| Compound | Space group | Case | expt. | Functional | Remark | Average volume per atom [Å^3/atom] |
|---|---|---|---|---|---|---|
| CH3N3O2Se | P-1, #2 | - | - | rVV10 | - | 11.8 |
| BiNaO6RuSb | R3, #146 | +2.4% biaxial strain in the (0001) plane | - | r2SCAN | - | 13.4 |
| CSi | P-4m2, #115 | - | CSi (R3m): volume = 10.36 Å³/atom (diffraction) | MS-B86bl | - | 10.6 |
| CdHgMg4Se8Zn2 | Pm, #6 | - | - | PBEsol | - | 25.8 |
| Cu6Ir | R-3m, #166 | -1% uniaxial strain along [0001] | - | PET-MAD-S 1.6 (machine-learned potential) | - | 12.0 |
| SeTe4Zn5 | Cm, #8 | +1% uniaxial strain along [001] | - | LDA | - | 26.8 |
| Al6CoTi | P-6m2, #187 | - | - | EAM (force field) | doubtful: it relaxed to a cell whose proportions differ from the given one's by over 8% | 18.2 |
| GeSi3Sn6 | R3m, #160 | - | - | PET-OMAD-S (machine-learned potential) | - | 28.6 |
| La2O6RuTi | P4/mmm, #123 | - | - | PBEsol | - | 12.0 |
| Ge2Si | I4/mmm | - | - | MACE-MPA-0 (machine-learned potential) | doubtful | 19.5 |
| CrIO6Tl | C2, #5 | spins parallel | - | PBEsol | - | 15.2 |
| Sn2CdO2I2 | C2/m | - | - | vdW-DF-cx | - | 24.1 |
| C4H6As10 | P2_1/c, #14 | at 0.5 GPa | - | rVV10 | - | 17.4 |
| InMnRh2 | P4/mmm, #123 | -1% biaxial strain in the (001) plane | - | HSE06 | - | 15.2 |
| Br6Cs2Ta | Fm-3m, #225 | - | - | SevenNet-l3i5 (machine-learned potential) | - | 38.6 |
| Cu11Rh | C2/m, #12 | - | - | BLYP | - | 12.7 |